Simulation summary

Formula; Space group; System; Functional; Remark; Result; observed
CuSi₂Zn; Pmn2₁; -; PBEsol; -; formation energy 0.18 eV/atom; -
NSbSiSn; P3m1; at 6 GPa; LDA; -; volume 20.8 Å³/atom; -
C₂Mn₅; C2/c; +1.5% biaxial strain in the (001) plane; PBEsol; -; "density of states within about 0.4 eV of the Fermi level 1.100 states/eV per atom; energy relative to the unstrained cell 6.775 meV/atom; mean in-plane stress, positive in tension 8.620 GPa"; -
SbVF8; C2/m; -; PBE+D3(BJ); -; net magnetic moment 0.10 μB/atom; -
O₆TiZn₂Zr; C2/m; +2% biaxial strain in the (001) plane; PET-OMat-S (machine-learned potential); -; volume 13.1 Å³/atom; -
w-AlN; -; -; PW91; -; volume 10.7 Å³/atom; volume = 10.43 Å³/atom (diffraction)
1T-Se₂Ti; -; at 1.5 GPa; rev-vdW-DF2; -; lowest optical phonon at the zone centre (negative if imaginary) 141.1 cm⁻¹; -
γ-TiCu; P4/nmm; -; PBEsol; -; "density of states within about 0.2 eV of the Fermi level 0.598 states/eV per atom; mean Fermi velocity 3.828 10⁵ m/s; melting point 1224 K"; melting point = 982 °C
MnNaO₄Ru; P4₃22; -; r2SCAN; -; net magnetic moment 1.14 μB/atom; -
Ge2Bi2SeTe4; Cm; -; GLLB-SC; doubtful: the k-points may have missed a band edge, or a crossing of bands; mean electron effective mass 0.15 m_e; -
Ga5AlN6; P31m; -1% uniaxial strain along [11-20]; GFN1-xTB (tight binding); -; "energy relative to the unstrained cell 0.579 meV/atom; uniaxial stress, positive in tension -1.448 GPa"; -
AuMn2NiO4; Pmmm; -; LDA; -; "density 8.756 g/cm³; mean distance to the nearest neighbour 2.021 Å; lattice constant a 2.916 Å; lattice constant b 4.164 Å; lattice constant c 6.708 Å; mean distance from the Ni site to its 6 nearest neighbours 1.960 Å"; -
Al₁₀MoW; P312; +2% biaxial strain in the (0001) plane; EAM (force field); -; "energy relative to the unstrained cell 4.454 meV/atom; mean in-plane stress, positive in tension 1.849 GPa"; -
CNa₂SeZn₂; P4mm; +2.4% uniaxial strain along [001]; PET-OMat-S (machine-learned potential); -; volume 18.8 Å³/atom; -
HfSe2; -; sheet; LAK; -; ionization energy 6.09 eV; -
Al₄NiPtRu₂; P4/mmm; -; PBEsol; -; volume 13.1 Å³/atom; -